First-principles data

compound; symmetry; system; expt.; method; remark; result
ordered Mg0.25Zn0.75O; Pmm2; +1.6% [100] uniaxial strain; -; r²SCAN; doubtful; reciprocal of the direction-averaged inverse hole effective mass 0.715 m0
calcium copper oxychloride; I4/mmm; under biaxial strain of -2.4% in the (001) plane; -; PET-OMAD-S (machine-learned potential); -; "total energy per atom referenced to zero strain 12.14 meV per atom; average in-plane stress (tensile positive) -5.690 GPa"
Er3FeSi3; C2/m; -; -; GGA-PBE; -; atomic volume 19.1 Å3/atom
In6NP5; P31m; -; -; r²SCAN; -; formation energy -0.28 eV atom⁻¹
TaWSSe3; P3m1; +1.5% biaxial strain in the (0001) plane; -; LDA; -; average DOS within approximately ±0.2 eV of the Fermi level 0.444 states/eV per atom
Pb2HfTiO6; Amm2; -; -; LAK; -; atomic volume 13.8 Å3/atom
CuFeLa4O8; Cmmm; -; -; PBE+U; -; "lattice parameter a 5.526 Å; unit-cell parameter b 12.80 Å; length of lattice vector c 5.556 Å"
TiSTe; P-6m2; -; -; GGA-PBE; doubtful: it includes the strain energy of another functional's geometry; formation energy -0.84 eV atom⁻¹
ordered In0.75Ga0.25Bi; Cm; -; -; GGA-PBE; -; "density 6.740 g/cm3; avg. NN distance r_NN 2.882 Å; lattice parameter a 15.80 Å; unit-cell parameter b 4.779 Å; length of lattice vector c 8.284 Å; ∠(a, c) of the conventional cell 99.93 degrees"
ordered Sc0.5In0.5N; P4/mmm; -; -; GGA-PBEsol; -; "modulus of rigidity (Hill average) 120.8 GPa; Young's modulus (Voigt–Reuss–Hill average) 300.3 GPa; C11 381.9 GPa; C12 83.39 GPa; C13 127.2 GPa"
Nb3Al3C5; P63/mmc; on the lattice of Hf3Al3C5; -; GGA-PBEsol; -; average DOS within approximately ±0.4 eV of the Fermi level 0.328 states/eV per atom
Mo4SSe4Te3; P3m1; under biaxial strain of +1% in the (0001) plane; -; r2SCAN+rVV10; -; min. optical phonon freq. at Γ (imag. as negative) 16.09 1/cm
Bi2CaMg2; P-3m1; -; hole mass = 0.46 m_e (single crystal, density-of-states mass from room-temperature Seebeck and Hall data); r2SCAN+D4; -; "reciprocal of the direction-averaged inverse hole effective mass 0.152 m0; modulus of rigidity (Hill average) 26.79 GPa; Young's modulus (Voigt–Reuss–Hill average) 65.66 GPa; C11 78.38 GPa; C12 26.47 GPa"
lithium niobite; P3m1; pressurized to 4 GPa; LiNbO2 (P63/mmc) at ambient pressure: volume = 9.66 Å³/atom (diffraction); PBE+D3(BJ); -; atomic volume 9.4 Å3/atom
Fe3Mn5; I4/mmm; -; -; MACE-MPA-0 (machine-learned potential); -; bulk modulus B 154 GPa
SrBiCuS3; Cmcm; -; -; GGA-PBE; -; computed lowest direct bandgap 1.547 eV
w-BN; P63mc; -; "Knoop hardness = 34 GPa (wurtzite (w-BN)), longitudinal speed of sound = 16000 m/s (wurtzite, orientational average, inelastic X-ray scattering), transverse speed of sound = 11450 m/s (wurtzite, orientational average, inelastic X-ray scattering); BN (cubic, F-43m): Poisson's ratio = 0.15"; GGA-PBE; -; "C33 1008 GPa; C44 330.0 GPa; Poisson's ratio from the Hill-averaged bulk and shear moduli 0.117; hardness (Vickers, empirical estimate) 57.66 GPa; longitudinal acoustic velocity (polycrystalline average) 15.97 km/s; transverse sound velocity v_t of the polycrystalline aggregate 10.52 km/s"
AgS2Sc; R3m; -; -; GGA-PBEsol; -; formation energy -1.27 eV atom⁻¹
CPb; P-6m2; -; -; GGA-PBE; -; "average DOS within approximately ±0.2 eV of the Fermi level 0.534 states/eV per atom; average v_F 7.773 10⁵ m/s"
AlGaIn2O6; P-6m2; under biaxial strain of +1.5% in the (11-20) plane; -; GGA-PBE; doubtful; reciprocal of the direction-averaged inverse hole effective mass 1.984 m0
cadmium selenide; Fm-3m; +1.2% [111] uniaxial strain; -; GGA-PBEsol; -; "average v_F 4.279 10⁵ m/s; total energy per atom referenced to zero strain 0.587 meV per atom; uniaxial stress σ (positive in tension) 0.707 GPa"
Cu12LaNi; Fm-3c; -; -; GGA-PBE; -; formation energy -0.10 eV atom⁻¹
wurtzite gallium(III) arsenide; -; -; GaAs (zincblende, F-43m): band gap = 1.42 eV (298 K); HSE06@PBE; -; computed lowest direct bandgap 1.228 eV
O6PbSc2Zn; P-6m2; -; -; MACE-MPA-0 (machine-learned potential); -; formation energy -2.24 eV atom⁻¹